| formula | symmetry | system | lab value | method | remark | result |
|---|---|---|---|---|---|---|
| r-BN | R3m | sheet, 2 layers | - | LDA | doubtful | IP 6.06 eV |
| TiVO<sub>4</sub> | Pc, monoclinic | (010) facet, 13.7-Å-thick slab | - | r2SCAN | - | DOS near E<sub>F</sub> (about ±0.2 eV) 0.161 states/eV per atom; DOS spin polarization near E<sub>F</sub> 99.99 %; maximum site-projected spin moment 1.109 Bohr magnetons |
| vanadium oxyphosphate (VPO<sub>5</sub>) | C2/m, monoclinic | Sn<sub>P</sub>, on 1 of 4 sublattice sites | - | PBEsol | doubtful: the moment doesn't fit the electron count, so bands are partly filled on this k-mesh | net spin magnetisation per cell 0.668 Bohr magnetons; maximum site-projected spin moment 0.077 Bohr magnetons |
| PtAl | P4/mmm, tetragonal | (110) facet, 11.4-Å-thick slab | - | PBE | - | work function 4.70 eV |
| Pb6Se2STe3 | Cm | - | - | PBEsol | doubtful | directionally averaged hole effective mass (harmonic mean) 0.106 m0 |
| NaAlSSe | R3m | - | - | PET-OMAD-S (machine-learned potential) | - | bulk elastic modulus 54 GPa |
| Cd<sub>2</sub>SSe | P3m1, trigonal | (11-20) facet, 4.2-Å-thick slab | - | MACE-MPA-0 (machine-learned potential) | - | specific surface energy 0.21 J/m^2 |
| RuPt<sub>4</sub> | - | (001)-oriented slab, ~14 Å slab cut parallel to {110} of the cubic parent structure, with Au occupying the outermost Pt sites | - | PBEsol | - | average nearest-neighbor distance 2.694 angstrom; thickness d from the bottommost to the topmost atom 12.43 angstrom; nearest-neighbor distance between a substituted site and the rest of the film 2.771 angstrom |
| α-elemental bismuth | - | (11-20) facet, 13.7-Å-thick slab | Bi (phase not stated): mean surface energy = 0.55 J/m² (523 K, approximate value) | PBE | - | specific surface energy 0.38 J/m^2 |
| tetragonal ordered Hf0.5Ti0.5Ga2 | I-4m2 | neutral Ga on the Ti site, 24-atom host supercell | - | PBE | - | DOS near E<sub>F</sub> (about ±0.4 eV) 0.411 states/eV per atom |
| HfTi<sub>2</sub>NbN<sub>4</sub> | C2/m, monoclinic | - | - | PBEsol | - | mean atomic volume 10.2 Å3/atom |
| Mg<sub>2</sub>ZnO<sub>3</sub> | - | (001)-oriented slab, thickness ≈ 9 Å, indexed as {110} in the underlying cubic cell | - | HSE06 | - | electron affinity 2.70 eV |
| Ga<sub>2</sub>TeSe | R3m, rhombohedral | atomically thin sheet, 2 ML | - | PBE+D3(BJ) | doubtful | electron affinity 3.87 eV |
| RuNiSi<sub>4</sub> | C2/m, monoclinic | (100) facet, 18.8-Å-thick slab | - | LDA | - | computed electronic band gap 0.00 eV |
| rhombohedral bismuth iodide | - | atomically thin sheet, 1-layer | bulk BiI3 (R-3): smallest direct gap = 1.96 eV (single crystal, spectroscopic ellipsometry) | HSE06@PBE | - | computed direct gap E<sub>g</sub>,dir 3.483 eV |
| K2PtCl6-type rubidium hexachlorotitanate(IV) | - | (111) facet, 11.8-Å-thick slab | - | SCAN | - | IP 7.09 eV |
| Sc6Ga2AlInN10 | Amm2 | - | - | PET-OMat-S+D3(BJ) (machine-learned potential) | - | mean atomic volume 10.9 Å3/atom |
| TiFeSb<sub>4</sub> | I422, tetragonal | (100) facet, 13.3-Å-thick slab | - | WC | - | net magnetization 0.37 μ_B/atom |
| KMgSb | P4/nmm, tetragonal | (100) facet, 9.7-Å-thick slab | - | vdW-DF-cx | doubtful: it includes the strain energy of another functional's geometry | specific surface energy 0.58 J/m^2 |
| TaNbC<sub>2</sub> | P4/mmm, tetragonal | - | - | PBEsol | - | mean atomic volume 11.0 Å3/atom |
| magnesium cobaltite (MgCo<sub>2</sub>O<sub>4</sub>) | Cmcm, orthorhombic | - | - | PW91 | doubtful: it includes the strain energy of another functional's geometry | formation energy from the elements -1.50 eV atom⁻¹ |
| In<sub>2</sub>BrI | Amm2, orthorhombic | (110) facet, 9.8-Å-thick slab | - | PBEsol | - | specific surface energy 0.13 J/m^2 |
| GdScSi<sub>2</sub> | Amm2, orthorhombic | - | - | PBE | - | net magnetization 1.80 μ_B/atom |
| rock-salt titanium monocarbide | Fm-3m, cubic | Ta<sub>Ti</sub>, on 1 of 16 sublattice sites | - | PBEsol | - | substitution energy E<sub>sub</sub> -0.03 eV |